Co5Ni3Pt7 (space group Cmmm), (100) surface / r²SCAN (remark: on the first side of (100), next to Ni and Pt) / DFT-r2SCAN energy of side-by-side H2O dissociation products -0.65 eV
CdSb2O6 (space group P321), (10-12) slab / r²SCAN (remark: may be polar) / surface energy per unit area 1.33 J/m2
LaPd7 intermetallic (space group P63/mmc), C interstitial / r²SCAN / C binding energy (one added atom) -0.72 eV / partial atomic volume of a single added C atom 7.8 Å^3 / change in total magnetic moment of the cell on adding one C atom 0.00 Bohr magnetons
CsTa8Si2Te8 (space group P422) / r²SCAN+rVV10 / crystallographic density Dx 8.51 g/cm³ / decomposition energy ΔEd (compound minus competing phases) -26 meV atom⁻¹ / E_coh per atom 5.77 eV atom⁻¹ / density of states at the Fermi level 0.13 per eV per atom
CaZr22MoO24N16 (space group Pm) / r²SCANh / formation enthalpy -2.83 eV atom⁻¹
Si3As (space group P-3m1) / r²SCAN+rVV10 / average volume per atom 21.5 Å3/atom
MoZn4In8Sn3Sb15Te (space group Pm), (101) slab / r²SCAN+rVV10 / surface energy per unit area 0.65 J/m2
Bi4Au2O9 (space group P-421c) / r²SCAN / formation enthalpy -0.94 eV atom⁻¹
indium tin sulfide In2SnS4 (space group Pnma), (001) slab / r²SCAN+rVV10 / surface energy per unit area 0.44 J/m2
molybdenum nickel boride MoNiB (space group Pnma) / r²SCAN / average volume per atom 10.2 Å3/atom
Rb2Ba3Au18 intermetallic (space group R-3m) / r²SCAN+rVV10 / formation enthalpy -0.39 eV atom⁻¹
Zn3Ga8O3N8HF (space group Pmn21) / HSE06+D3 / formation enthalpy -0.98 eV atom⁻¹
SrHg2In intermetallic (space group Fm-3m) / r²SCAN+rVV10 / compression modulus 45 GPa
LiY2I3 (space group I4/mmm), against: water / G0W0 from r²SCAN / theoretical fundamental band gap from G₀W₀ 1.25 eV
HfSn2 (space group P6222) / HSE06 / net spin moment 0.00 Bohr magnetons per atom
B20 PdAl / r²SCAN / net spin moment 0.00 Bohr magnetons per atom
Cs3LiCuCl5 (space group Pnma) / r²SCAN+rVV10 / self-trapping energy of the hole polaron 0.64 eV / ε_STH − ε_VBM 1.42 eV
rhenium germanide ReGe2 (space group Pnma) / r²SCAN / crystallographic density Dx 11.92 g/cm³ / decomposition energy ΔEd (compound minus competing phases) 154 meV atom⁻¹ / E_coh per atom 4.95 eV atom⁻¹ / density of states at the Fermi level 0.36 per eV per atom
La37Ga36 (space group Immm) / r²SCAN+rVV10 (remark: the magnetic order is undecided) / site magnetic moment (max.) 0.20 Bohr magnetons / μ_0M_s 0.03 T / modulus of the electron spin polarization P(EF) 26 %
bismuth titanium oxide Bi6Ti4O17 (space group P1) / r²SCAN / formation enthalpy -2.21 eV atom⁻¹
calcium magnesium oxide Ca6MgO7 (space group R-3), Cu interstitial / r²SCAN, against HSE06's band edges / defect donor level below the conduction band edge 0.82 eV / acceptor charge transition level referenced to the VBM 4.99 eV / distance of the deepest charge transition level from the closer band edge 1.18 eV
platinum gallium silicide Pt3Ga2Si4 (space group C2/m), (100) slab / r²SCAN / work function φ 4.91 eV
potassium bismuth protactinium oxide K8Bi3Pa5O24 (space group P4/m) / r²SCAN / net spin moment 0.00 Bohr magnetons per atom
barium hydride iodide (space group P4/nmm) / r²SCAN+rVV10 / average volume per atom 28.5 Å3/atom; vs measured: volume 28.73 Å³/atom (diffraction)